DFT-HSE06 run on monoclinic Fr2CsK3Cl6 [C2/m, no. 12], in the Fr2CsK3Br6 lattice finished: theoretical electronic band gap = 5.59 eV
rSCAN run on ThCr2Si2-type BaRh2As2 finished: ΔHf = -0.92 eV atom⁻¹
DFT-r2SCAN run on orthorhombic Ga3Sb2N [Cmc2_1, no. 36] finished: maximum zone-centre phonon frequency ω_max of the modelled cell = 539.1 cm⁻¹, mixing energy relative to GaN and GaSb in the P63mc structure = 205.2 meV per atom
DFT-r2SCAN run on Bi2Te3 [R-3c] (remark: without LO-TO splitting) finished: highest-frequency Γ mode without LO–TO splitting = 126 cm⁻¹; vs lab value: Bi2Te3 (tetradymite, R-3m): highest zone-centre phonon 134 cm⁻¹ (Raman spectroscopy)
MS2 run on orthorhombic HfW2N [Cmmm, no. 65] finished: electronic DOS in a window of about ±0.2 eV centered on the Fermi energy = 0.697 states/eV per atom, average band velocity magnitude at EF = 3.527 10⁵ m/s
DFT-PBEsol run on La2AsTe [R3m] finished: electronic DOS in a window of about ±0.2 eV centered on the Fermi energy = 0.671 states/eV per atom, average band velocity magnitude at EF = 3.072 10⁵ m/s, Hill shear modulus = 32.45 GPa, Young's modulus (Voigt–Reuss–Hill average) = 83.29 GPa, elastic tensor component C11 = 92.49 GPa, elastic tensor component C12 = 41.68 GPa
r2SCAN+SOC run on WFe4 [I4/mmm] finished: magnetic moment = 1.81 μB/atom
GFN1-xTB (tight binding) run on NiAs-type AlAs [P63/mmc] (remark: doubtful: it relaxed to a cell whose proportions differ from the given one's by over 8%) finished: lowest ω_opt(Γ) (< 0 if imaginary) = 117.0 cm⁻¹
WC run on tetragonal Y2IrNiB2N2 [P-4m2, no. 115] finished: electronic DOS in a window of about ±0.2 eV centered on the Fermi energy = 0.313 states/eV per atom
r2SCAN+rVV10 run on W2Mo2SSe7 [P3m1] finished: ΔHf = -0.72 eV atom⁻¹
DFT-HSE06 run on TaNbWAg3 [Pm] (remark: doubtful: it includes the strain energy of another functional's geometry) finished: ΔHf = 0.55 eV atom⁻¹
r2SCAN0 run on rhombohedral CdGaSbSe [R3m, no. 160], -3% biaxial strain in (0001), no Poisson relaxation finished: theoretical minimum direct energy gap = 1.842 eV
rVV10 run on rhombohedral MgGa2Te4 [R-3m, no. 166] finished: lowest ω_opt(Γ) (< 0 if imaginary) = 24.72 cm⁻¹
HISS run on cubic Fr2BaSrF6 [Fm-3m, no. 225], +1% (111) biaxial strain finished: theoretical minimum direct energy gap = 8.386 eV, strain energy = 0.688 meV per atom, average in-plane normal stress (+ tensile, − compressive) = 0.473 GPa
DFT-r2SCAN run on orthorhombic Na3SbS2Se2 [Fmm2, no. 42] finished: ΔHf = -0.92 eV atom⁻¹
DFT-PBEsol run on orthorhombic Sr3In2SnGe [Imm2, no. 44], in the Sr3Al2SnGe lattice finished: electronic DOS in a window of about ±0.2 eV centered on the Fermi energy = 0.297 states/eV per atom
PET-OMat-S (machine-learned potential) run on tetragonal TaPt2Ag [P4/mmm, no. 123] finished: Hill shear modulus = 36.65 GPa, Young's modulus (Voigt–Reuss–Hill average) = 103.2 GPa, elastic tensor component C11 = 222.6 GPa, elastic tensor component C12 = 217.7 GPa, elastic tensor component C13 = 134.3 GPa, elastic tensor component C33 = 271.7 GPa
N12-SX run on rhombohedral ordered AlP0.5As0.5 [R-3m, no. 166], in the Ga2PAs lattice finished: theoretical minimum direct energy gap = 1.310 eV
RS-DDH run on orthorhombic KBiTi2O6 [Pmm2, no. 25] finished: theoretical minimum direct energy gap = 5.183 eV; vs lab value: K0.5Bi0.5TiO3 (alloy, P4mm): optical gap 3.01 eV (ceramic, direct-gap Tauc plot, UV-visible Tauc plot)
r2SCAN+D3(BJ) run on monoclinic Bi4S4I3Cl [Cm, no. 8] (remark: doubtful) finished: harmonic mean of the directional hole effective masses = 1.257 m_e
WC run on tetragonal SrO [P4_2/mnm, no. 136], in the BaO lattice finished: lowest ω_opt(Γ) (< 0 if imaginary) = 73.82 cm⁻¹
LDA (VWN) run on cubic VCr3 [Fm-3m, no. 225] (remark: doubtful: it includes the strain energy of another functional's geometry) finished: mixing enthalpy (reference states: V and Cr, both in space group Im-3m) = -71.89 meV per atom
HLE16 run on trigonal CdZrSeO6 [P312, no. 149] finished: average high-frequency dielectric constant = 3.843, long-wavelength refractive index n∞ averaged over polarisation directions = 1.960
DFT-r2SCAN run on orthorhombic ZnAlAsO [Pca2_1, no. 29] finished: ΔHf = -1.14 eV atom⁻¹
DFT-r2SCAN run on cubic ordered Sn0.5Ge0.5 [F-43m, no. 216], -2.25% (110) biaxial strain finished: electronic DOS in a window of about ±0.2 eV centered on the Fermi energy = 0.018 states/eV per atom, strain energy = 11.89 meV per atom, average in-plane normal stress (+ tensile, − compressive) = -2.888 GPa
r2SCAN+D3(BJ) run on tetragonal NaMg2AlS4 [I-42m, no. 121], +1.2% (100) biaxial strain (remark: without LO-TO splitting) finished: highest-frequency Γ mode without LO–TO splitting = 446 cm⁻¹
PET-OMAD-S (machine-learned potential) run on monoclinic Ta5NbC3 [Cm, no. 8] finished: ΔHf = -0.64 eV atom⁻¹
HLE17 run on trigonal ReFeCo [P3m1, no. 156] finished: magnetic moment = 1.44 μB/atom
DFT-r2SCAN run on scheelite-type CaMoO4, +2% (110) biaxial strain finished: static k value = 11.3; vs lab value: unstrained CaMoO4 (I41/a): static permittivity 9.5 (ceramic, microwave frequency, sintered with Y2O3-Li2O aid)
PET-MAD-S 1.6 (machine-learned potential) run on Hg2Zn2Se3Te [C2] finished: maximum zone-centre phonon frequency ω_max of the modelled cell = 210.4 cm⁻¹
vdW-DF-cx run on monoclinic Ni6Au3Zn2Cu [C2/m, no. 12] (remark: doubtful: it includes the strain energy of another functional's geometry) finished: ΔHf = -0.03 eV atom⁻¹
DFT (LDA) run on fcc Ir [Fm-3m], +0.8% uniaxial strain along [110] finished: electronic DOS in a window of about ±0.2 eV centered on the Fermi energy = 0.926 states/eV per atom, average band velocity magnitude at EF = 7.826 10⁵ m/s, Drude ħω_p (rms average over x, y and z) = 10.62 eV, orientation-averaged ρλ product = 3.698 10⁻¹⁶ Ω m², strain energy = 1.631 meV per atom, axial stress under uniaxial loading (tensile positive) = 4.861 GPa; vs lab value: Ir (Fm-3m): product of resistivity and mean free path 3.8 10⁻¹⁶ Ω m² (film, 295 K, by Fuchs' model, Fuchs-Sondheimer fit of resistivity against thickness)